Simulation summary

| Formula | Symmetry | Theory | Remark | Result | measured |
|---|---|---|---|---|---|
| ThFeP | P63/mmc | DFT (r2SCAN) | - | largest atom-resolved magnetic moment 2.04 μB; magnetization 0.00 T; unsigned degree of spin polarisation at EF 0.00 %; magnetic energy difference ΔE = E_other − EFM (lowest-energy other order) -29 meV per magnetic atom | - |
| tetragonal Co3Cu4 | I4/mmm | DFT (r2SCAN) | the magnetic order is undecided | largest atom-resolved magnetic moment 1.93 μB; magnetization 0.00 T; unsigned degree of spin polarisation at EF 0.00 %; magnetic energy difference ΔE = E_other − EFM (lowest-energy other order) -1 meV per magnetic atom | - |
| monoclinic Li2CoO3 | C2/m | r²SCAN+U | - | largest atom-resolved magnetic moment 0.93 μB; magnetization 0.00 T; magnetic energy difference ΔE = E_other − EFM (lowest-energy other order) -5 meV per magnetic atom | - |
| monoclinic Tl7MoP8O16F16 | C2/m | r²SCAN+rVV10 | - | largest atom-resolved magnetic moment 2.22 μB; magnetization 0.00 T; magnetic energy difference ΔE = E_other − EFM (lowest-energy other order) -25 meV per magnetic atom | - |
| ZrV(BO3)2 | R-3 | DFT (r2SCAN) | - | largest atom-resolved magnetic moment 2.28 μB; magnetization 0.00 T; magnetic energy difference ΔE = E_other − EFM (lowest-energy other order) -5 meV per magnetic atom | - |
| Mg4NiO5 | Ama2 | r²SCAN+U | - | largest atom-resolved magnetic moment 1.65 μB; magnetization 0.00 T; magnetic energy difference ΔE = E_other − EFM (lowest-energy other order) -60.1 meV per magnetic atom | - |
| YFe3GaB | P6/mmm | DFT (r2SCAN) | - | largest atom-resolved magnetic moment 2.35 μB; magnetization 0.00 T; unsigned degree of spin polarisation at EF 0.00 %; magnetic energy difference ΔE = E_other − EFM (lowest-energy other order) -42 meV per magnetic atom | - |
| orthorhombic Sr6Ni3O11 | Immm | DFT (r2SCAN) | the magnetic order is undecided | largest atom-resolved magnetic moment 0.77 μB; magnetization 0.10 T; unsigned degree of spin polarisation at EF 69 %; magnetic energy difference ΔE = E_other − EFM (lowest-energy other order) 0.0 meV per magnetic atom | - |
| GdCu2O4 | C2/c | DFT (r2SCAN) | - | largest atom-resolved magnetic moment 6.89 μB; magnetization 0.00 T; magnetic energy difference ΔE = E_other − EFM (lowest-energy other order) -2 meV per magnetic atom | - |
| orthorhombic Mg2Ti5ReN8 | Immm | DFT (r2SCAN) | the magnetic order is undecided | largest atom-resolved magnetic moment 0.25 μB; magnetization 0.00 T; unsigned degree of spin polarisation at EF 0.00 %; magnetic energy difference ΔE = E_other − EFM (lowest-energy other order) -2 meV per magnetic atom | - |
| Ca3LaGdTh3Br24 | Pm | r²SCAN+rVV10 | the magnetic order is undecided | largest atom-resolved magnetic moment 6.98 μB; magnetization 0.09 T; magnetic energy difference ΔE = E_other − EFM (lowest-energy other order) -1 meV per magnetic atom | - |
| Ba6PbCo2W3O18 | P-3m1 | DFT (r2SCAN) | - | largest atom-resolved magnetic moment 2.61 μB; magnetization 0.00 T; magnetic energy difference ΔE = E_other − EFM (lowest-energy other order) -6 meV per magnetic atom | - |
| triclinic Cu5O4(O2) | P-1 | r²SCAN+U+rVV10 | - | largest atom-resolved magnetic moment 0.66 μB; magnetization 0.00 T; magnetic energy difference ΔE = E_other − EFM (lowest-energy other order) -59 meV per magnetic atom | - |
| CsTi4O8 | C2/m | DFT (r2SCAN) | the magnetic order is undecided | largest atom-resolved magnetic moment 0.19 μB; magnetization 0.06 T; unsigned degree of spin polarisation at EF 100 %; magnetic energy difference ΔE = E_other − EFM (lowest-energy other order) 0.0 meV per magnetic atom | - |
| monoclinic SrFeO4 | P21/c | DFT (r2SCAN) | - | largest atom-resolved magnetic moment 1.27 μB; magnetization 0.00 T; magnetic energy difference ΔE = E_other − EFM (lowest-energy other order) -5 meV per magnetic atom | - |
| tetragonal MnRh3Ga4 | I4/mmm | DFT (r2SCAN) | - | largest atom-resolved magnetic moment 3.28 μB; magnetization 0.00 T; unsigned degree of spin polarisation at EF 0.00 %; magnetic energy difference ΔE = E_other − EFM (lowest-energy other order) -97 meV per magnetic atom | - |
| orthorhombic Lu2MnMo2O12 | Pbcn | DFT (r2SCAN) | the magnetic order is undecided | largest atom-resolved magnetic moment 0.74 μB; magnetization 0.04 T; magnetic energy difference ΔE = E_other − EFM (lowest-energy other order) 0.0 meV per magnetic atom | - |
| monoclinic CsTi2W8Si20N40 | Pm | DFT (r2SCAN) | the magnetic order is undecided | largest atom-resolved magnetic moment 0.09 μB; magnetization 0.01 T; unsigned degree of spin polarisation at EF 1 % | - |
| cubic CoRu15Si16 | Fm-3m | DFT (r2SCAN) | - | largest atom-resolved magnetic moment 1.15 μB; magnetization 0.00 T; unsigned degree of spin polarisation at EF 0.00 %; magnetic energy difference ΔE = E_other − EFM (lowest-energy other order) -7 meV per magnetic atom | - |
| TiGe6NbMoF24 | C2/c | r²SCAN+U+rVV10 | the magnetic order is undecided | largest atom-resolved magnetic moment 1.77 μB; magnetization 0.07 T; magnetic energy difference ΔE = E_other − EFM (lowest-energy other order) 0.0 meV per magnetic atom | - |
| monoclinic MnW16ReS36 | Pm | r²SCAN+rVV10 | - | largest atom-resolved magnetic moment 2.18 μB; magnetization 0.00 T; magnetic energy difference ΔE = E_other − EFM (lowest-energy other order) -2 meV per magnetic atom | - |
| HfV5O14 | Pca21 | r²SCAN+U | - | largest atom-resolved magnetic moment 0.73 μB; magnetization 0.00 T; magnetic energy difference ΔE = E_other − EFM (lowest-energy other order) -3 meV per magnetic atom | - |
| hexagonal Co3ZnSn2 | P6/mmm | DFT (r2SCAN) | - | largest atom-resolved magnetic moment 1.61 μB; magnetization 0.51 T; unsigned degree of spin polarisation at EF 63 %; magnetic energy difference ΔE = E_other − EFM (lowest-energy other order) 5 meV per magnetic atom | - |
| hexagonal YCo3B2 | P6/mmm | DFT (r2SCAN) | - | largest atom-resolved magnetic moment 0.62 μB; magnetization 0.00 T; unsigned degree of spin polarisation at EF 0.00 %; magnetic energy difference ΔE = E_other − EFM (lowest-energy other order) -16 meV per magnetic atom | - |
| orthorhombic LiF2 | Pnnm | r²SCAN+rVV10 | - | largest atom-resolved magnetic moment 0.49 μB; magnetization 0.41 T; magnetic energy difference ΔE = E_other − EFM (lowest-energy other order) 4 meV per magnetic atom | - |
| D023 MnPd3 | I4/mmm | DFT (r2SCAN) | - | largest atom-resolved magnetic moment 4.20 μB; magnetization 0.00 T; unsigned degree of spin polarisation at EF 0.00 %; magnetic energy difference ΔE = E_other − EFM (lowest-energy other order) -35 meV per magnetic atom | ordered moment = 4.1 μB (tetragonal, for Mn, 77 K) |
| hexagonal La3CSb | P63/mmc | DFT (r2SCAN) | - | largest atom-resolved magnetic moment 0.09 μB; magnetization 0.09 T; unsigned degree of spin polarisation at EF 2 % | - |
| hexagonal VS | P63/mmc | DFT (r2SCAN) | - | largest atom-resolved magnetic moment 2.22 μB; magnetization 0.00 T; magnetic energy difference ΔE = E_other − EFM (lowest-energy other order) -354 meV per magnetic atom | - |
| BaY2CuO5 | Pnma | DFT (r2SCAN) | - | largest atom-resolved magnetic moment 0.63 μB; magnetization 0.00 T; magnetic energy difference ΔE = E_other − EFM (lowest-energy other order) -9 meV per magnetic atom | ordered moment = 0.55 μB (orthorhombic Pnma, for Cu, neutron diffraction) |
| triclinic Ni(NO3)2 | P-1 | DFT (PBEsol) | - | largest atom-resolved magnetic moment 1.49 μB; magnetization 0.00 T; magnetic energy difference ΔE = E_other − EFM (lowest-energy other order) -10 meV per magnetic atom | - |
| Fe5Si | P-3m1 | DFT (r2SCAN) | - | largest atom-resolved magnetic moment 2.73 μB; magnetization 2.11 T; unsigned degree of spin polarisation at EF 48 %; magnetic energy difference ΔE = E_other − EFM (lowest-energy other order) 52 meV per magnetic atom | - |
| triclinic PbHg10TcSe4S8 | P1 | r²SCAN+rVV10 | - | largest atom-resolved magnetic moment 2.09 μB; magnetization 0.06 T | - |